First-principles data

hexagonal Nb4AlC3 (P63/mmc) was studied in BEEF-vdW, where its length of lattice vector a equals 3.147 Å and its length of lattice vector c equals 24.338 Å. Experiment gives Nb4AlC3 (P63/mmc) a = 3.12, c = 24.12 Å (MAX phase).

orthorhombic SiSe2 was studied in revPBE (remark: it relaxed far from the starting structure), where its formation energy per atom equals -0.49 eV per atom. In the lab, it shows a formation enthalpy of -0.61 eV/atom (298 K, thermochemical tables).

Within rVV10, rock-salt LaN is found to have a length of lattice vector a of 5.344 Å. Measurements on LaN (Fm-3m) find a = 5.3 Å (NaCl type).

Within PBE+D3, C15 LaRu2 is found to have a formation energy per atom of -0.09 eV per atom.

CrSi (P213) was studied in r2SCAN (remark: in its own antiferromagnetic order), where its net magnetization equals 0.00 μB per atom.

Within LDA, orthorhombic MgIn2S4 (Imma) (remark: in the model cell's axes, which needn't be the real crystal's) is found to have an elastic modulus C11 of 130 GPa, an elastic modulus C12 of 42.3 GPa, an elastic modulus C13 of 67.0 GPa, an elastic modulus C33 of 98.0 GPa, an elastic modulus C44 of 39.5 GPa and an elastic modulus C66 of 15.5 GPa.

alpha-ZrSi (Pnma) was studied in r2SCAN-L, where its length of lattice vector a equals 7.014 Å, its unit-cell edge length b equals 3.790 Å and its length of lattice vector c equals 5.307 Å. Experiment gives ZrSi (Pnma) a = 6.993, b = 3.784, c = 5.3 Å (powder, Debye-Scherrer XRD, on the paper's own axes).

Within PBE, antifluorite Be2B is found to have a length of lattice vector a of 4.569 Å. When it is measured, a = 4.663 Å (anti-fluorite, 298 K).